First-principles data

Task: estimate the revTPSS result for Re2S3Se (P3m1) (on the lattice of W2S3Se).
Answer: magnetic moment 0.06 μB/atom

Q: What does DFT (r2SCAN) give for NaGdO2 (I41/amd) (+3% biaxial strain in the (001) plane, other dimensions held)?
A: The magnetic moment is 1.75 μB/atom.

Task: estimate the rev-vdW-DF2 result for Bi<sub>2</sub>CoAlO<sub>6</sub> (No. 25) (-2.4% biaxial strain in the (001) plane) (remark: not the ground state).
Answer: magnetic moment 0.40 μB/atom

Q: What does DFT (r2SCAN) give for RbYCr<sub>2</sub>O<sub>6</sub> (No. 123)?
A: The magnetic moment is 0.40 μB/atom.

Q: What does DFT (PBE) give for FeNiCu3Al5 (Cm)?
A: The magnetic moment is 0.00 μB/atom.

Task: estimate the PBE+U result for RbFePO<sub>4</sub> (No. 4).
Answer: magnetic moment 0.00 μB/atom

Task: estimate the DFT (PBEsol) result for Ba2FeNbO6 (P4/mmm) (remark: not the ground state).
Answer: magnetic moment 0.42 μB/atom

Task: estimate the DFT (PBEsol) result for Fe<sub>4</sub>CoPdNi<sub>2</sub> (No. 38) (+1.5% biaxial strain in the (001) plane).
Answer: magnetic moment 1.72 μB/atom

Task: estimate the DFT (r2SCAN) result for Cs<sub>3</sub>MnF<sub>6</sub> (No. 2).
Answer: magnetic moment 0.40 μB/atom

Task: estimate the SCAN result for MnIr<sub>3</sub> (No. 63) (+2% biaxial strain in the (001) plane).
Answer: magnetic moment 0.00 μB/atom

Q: What does DFT (r2SCAN) give for Fe8PtNi3 (P-3m1)?
A: The magnetic moment is 2.17 μB/atom.

Q: What does DFT (PBEsol) give for Pb<sub>3</sub>SnRu<sub>2</sub>O<sub>9</sub> (No. 123) (+1.5% biaxial strain in the (110) plane)?
A: The magnetic moment is 0.24 μB/atom.

Task: estimate the PBEsol+U result for GdPt4In (F-43m).
Answer: magnetic moment 1.19 μB/atom

Task: estimate the LAK result for BaCaFeNbO<sub>6</sub> (No. 216) (on the lattice of SrCaFeNbO6).
Answer: magnetic moment 0.50 μB/atom

Q: What does HSEsol give for MoV3Se8 (C2/m)?
A: The magnetic moment is 0.43 μB/atom.

Task: estimate the DFT (PBE) result for Ru<sub>3</sub>IrCo<sub>3</sub> (No. 156) (-2% uniaxial strain along [0001]).
Answer: magnetic moment 0.62 μB/atom

Task: estimate the DFT (PBEsol) result for BaHfCr<sub>2</sub>O<sub>7</sub> (No. 74).
Answer: magnetic moment 0.36 μB/atom

Q: What does r2SCAN+rVV10 give for GaVTe4 (P-6m2)?
A: The magnetic moment is 0.23 μB/atom.

Task: estimate the DFT (PBEsol) result for CrFeHgZn (No. 99) (at 8 GPa) (remark: not the ground state).
Answer: magnetic moment 1.30 μB/atom

In the lab, CrSBr (orthorhombic layered van der Waals, Pmmn) at ambient pressure shows a saturation moment per atom of 0.9167 μB (single crystal, in a saturating field, magnetization).
Task: estimate the rev-vdW-DF2 result for CrSBr (No. 59) (at 2 GPa).
Answer: magnetic moment 1.00 μB/atom

Q: What does WC give for a two-dimensional (2D) nanosheet of Hf<sub>2</sub>VSe<sub>6</sub>?
A: The magnetic moment is 0.13 μB/atom.

Q: What does DFT (PBEsol) give for BaTi<sub>3</sub>O<sub>6</sub> (No. 123) (at 3 GPa)?
A: The magnetic moment is 0.17 μB/atom.

Q: What does DFT (r2SCAN) give for Fe<sub>3</sub>CoB<sub>2</sub> (No. 42)?
A: The magnetic moment is 1.38 μB/atom.

Measurements on Li2MgMn3O8 (P4332) find a net moment of 0.643 μB/atom (roughly, at 1.8 K, by magnetisation measurements, on a polycrystal).
Q: What does DFT (PBEsol) give for Li<sub>2</sub>MgMn<sub>3</sub>O<sub>8</sub> (No. 166) (+2.4% uniaxial strain along [0001])?
A: The magnetic moment is 0.64 μB/atom.

Q: What does PBE+U give for Eu<sub>2</sub>IrRhGe<sub>2</sub> (No. 26)?
A: The magnetic moment is 2.37 μB/atom.

In the lab, FeF2 (amorphous) shows a saturation moment per atom of 1.3 μB (film, approximate; saturated at high field, below 21 K, magnetization).
Q: What does DFT (PBE) give for rutile FeF2 (P42/mnm) (+1% uniaxial strain along [001], other dimensions held)?
A: The magnetic moment is 0.00 μB/atom.

Q: What does PBE+D3 give for BaCuB<sub>2</sub>O<sub>5</sub> (No. 5)?
A: The magnetic moment is 0.11 μB/atom.

Task: estimate the HSEsol result for Cr<sub>2</sub>NiO<sub>3</sub> (No. 164).
Answer: magnetic moment 0.00 μB/atom

Q: What does WC give for CrZn<sub>2</sub>Te<sub>3</sub> (No. 44)?
A: The magnetic moment is 0.67 μB/atom.

Task: estimate the DFT (PBEsol) result for ErSi2 (P6/mmm) (-1% biaxial strain in the (0001) plane).
Answer: magnetic moment 0.73 μB/atom

Task: estimate the PBE+U result for CsMn<sub>3</sub>As<sub>5</sub>O<sub>19</sub> (No. 8).
Answer: magnetic moment 0.32 μB/atom

Task: estimate the DFT (PBE) result for YMn4Al8 (I4/mmm).
Answer: magnetic moment 0.00 μB/atom